Formula, Symmetry, Case, lab value, Functional, Calculated band-gap energy [eV]
zirconium cobalt ruthenium silicide Zr2CoRuSi2, C2/m, -, -, HSE, 0.00
HgMg4Se2Te3, R3m, +0.8% uniaxial strain along [11-20], -, GW (G0W0 from r2SCAN), 1.80
AgInSiSe4, I-4, -, -, PBE0, 2.94
NaCu2VS4, P-42m, +1.2% uniaxial strain along [110], -, HSE, 1.98
scandium tantalum oxide ScTaO4, Cmmm, -, -, GW (G0W0 from LDA), 4.29
Co-Al compound Co2Al3, P-3m1, on the lattice of Co2Ga3, -, GGA-PBEsol, 0.00
Ni2AgCuAl6, P3m1, -, -, HSE, 0.00
Cu2ZnSiS2Se2, Fmm2, at 12 GPa, -, HLE16, 2.27
RbPbIBr2, Cmc21, -, -, revTPSS, 2.92
C6H11NO5, P1, -, -, HSE06+D3(BJ), 6.62
aluminum bismuth oxide AlBiO3, C2/m, -1% biaxial strain in the (001) plane, -, HSE, 3.46
hcp Hf, P63/mmc, -, "band gap = 0 eV (a metal, no gap)", optB88-vdW, 0.00
HgZnSeTe, R3m, -, -, HSEsol, 0.53
Sn2ZrS3Te3, P3m1, +1.6% uniaxial strain along [11-20], -, HSE, 0.00
Mn-Cu-Co-Sn compound MnCuCo4Sn2, P4/mmm, -, -, WC, 0.00
molybdenum arsenide MoAs2, Cmc21, -1% biaxial strain in the (001) plane, "unstrained MoAs2 (C2/m): band gap = 0 eV (a metal, no gap)", SCAN, 0.00